crystal & space group & functional & volume [A^3/atom] & measured \\
\hline
Mg3N & R-3c & PBEsol & 18 & - \\
Fe3Ir3Rh2 & #123 & r2SCAN & 13 & - \\
LaN4Nb2O2Y & #26 & HSE06 & 13 & - \\
gamma-GeTe & Pnma & r2SCAN+rVV10 & 27 & GeTe (Fm-3m): volume = 26.81 Å³/atom (diffraction) \\
Y6Sc7Te8Se6 & R-3 & r2SCAN & 26 & - \\
ZnGa4S7 & C2 & r2SCAN & 21 & - \\
CuH9Li3Pd2 & #123 & r2SCAN & 8 & - \\
Cu2GaLiS4 & #82 & r2SCAN & 19 & - \\
3R-MoS2 & R3m & vdW-DF-cx & 18 & volume = 17.68 Å³/atom (diffraction) \\
As3CsHf2Te6Zr4 & #12 & PBEsol & 31 & - \\
K5(O2)Br3 & P4/mmm & r2SCAN+rVV10 & 30 & - \\
Cs5KO7Ti2 & #2 & r2SCAN & 23 & - \\